Calculations on Sc2Se3 (Pnma, orthorhombic) (+2% (100) biaxial strain, out-of-plane dimension fixed) with revTPSS yield a calculated band gap of 0.40 eV. When unstrained Sc2Se3 (Fddd) is measured, the band gap is 2.13 eV. Calculations on ordered Sn0.5Ge0.25Si0.25O2 (Cmm2, orthorhombic) with B3LYP yield a calculated band gap of 3.62 eV. Calculations on AgAsO3 (C2/c, monoclinic) (shear strain of +1.8% between the [100] and [010] directions) with PBE0@PBE yield a calculated band gap of 3.00 eV. With WC, we obtain for Cd2SeTe (R3m) (remark: doubtful: the gap is so narrow that the bands may be crossed or inverted) a calculated band gap of 0.08 eV. Calculations on GaInO3 (R32, rhombohedral) ((0001) plane strained biaxially by +2.4%) with PBE yield a calculated band gap of 1.07 eV. In the lab, unstrained GaInO3 (β-Ga2O3 type, C2/m) shows a band gap of 3.3 eV (approximate). Calculations on Ti2Zr3HfN6 (Cm, monoclinic) ((001) plane strained biaxially by -1%) with RPBE yield a calculated band gap of 0.00 eV. With GW (G₀W₀@PBEsol), we obtain for TiSnPb2O6 (Pmm2, orthorhombic) (shear strain of +4.5% between the [100] and [010] directions) a calculated band gap of 3.24 eV. Calculations on SnCd3Te4 (I4/mmm, tetragonal) with r2SCAN yield a calculated band gap of 0.00 eV. Calculations on Sn5MgO6 (P3m1, trigonal) with BLYP yield a calculated band gap of 0.92 eV. With PBE, we obtain for ordered Pd2Ge0.5Si0.5 (C2/m, monoclinic) (under 6 GPa) a calculated band gap of 0.00 eV. With r2SCAN+D3(BJ), we obtain for Ga2In3As5 (R3m) (remark: doubtful: the gap is so narrow that the bands may be crossed or inverted) a calculated band gap of 0.13 eV. With GLLB-SC, we obtain for a sheet of PtZrS4 (-1% in-plane uniaxial strain perpendicular to the shortest lattice vector) a calculated band gap of 1.29 eV. With PBEsol, we obtain for β-quartz GeO2 a calculated band gap of 2.80 eV. Experimentally, GeO2 (rutile, P42/mnm) has a band gap of 4.68 eV (10 K, optical absorption). With PBE, we obtain for ordered Ga0.75Al0.25As (P3m1, trigonal) (under 4 GPa) a calculated band gap of 0.74 eV. Measurements on Ga0.75Al0.25As (alloy, F-43m) find a band gap of 1.81 eV (film, 300 K, direct, reflectivity). With r2SCAN, we obtain for AlW2Hf2C3 (P-3m1, trigonal) ((0001) plane strained biaxially by +3%) a calculated band gap of 0.00 eV. With mBJ, we obtain for Al2GaAs3 (Imm2, orthorhombic) (-3.6% axial strain in the [100] direction) a calculated band gap of 1.84 eV. With r2SCAN, we obtain for Nb4TaZrN6 (C2/m, monoclinic) ((100) plane strained biaxially by +1%) a calculated band gap of 0.00 eV. Calculations on HfWTe4 (P-6m2, hexagonal) (fixed WReTe4 cell) with rev-vdW-DF2 yield a calculated band gap of 0.00 eV. With PBE, we obtain for Hf2ZrTiO8 (Cm) (-1% biaxial strain in the (010) plane) a calculated band gap of 2.93 eV. Calculations on gamma-GeTe (Pnma, orthorhombic) with r2SCAN yield a calculated band gap of 0.34 eV. Experiment gives GeTe (amorphous) an optical gap of 0.5 eV (300 K, photon energy where absorption coefficient is 100 cm-1, optical absorption). With LDA, we obtain for Pb3SnO4 (I4mm, tetragonal) ((001) plane strained biaxially by -2.4%) a calculated band gap of 0.73 eV. Calculations on wurtzite GaP (P6_3mc, hexagonal) with HSE06@PBE yield a calculated band gap of 2.16 eV. Measurements on GaP (P63mc) find a band gap of 2.19 eV (nanostructure, film, 10 K, photoluminescence excitation). With PBE, we obtain for Cd2Ba3Sb4 (C2/m, monoclinic) (ε = +2% along [010], all other strain components zero) a calculated band gap of 0.00 eV. With GW (G₀W₀@PBE), we obtain for ordered Cd0.5Hg0.25Zn0.25S (P3m1, trigonal) a calculated band gap of 1.27 eV.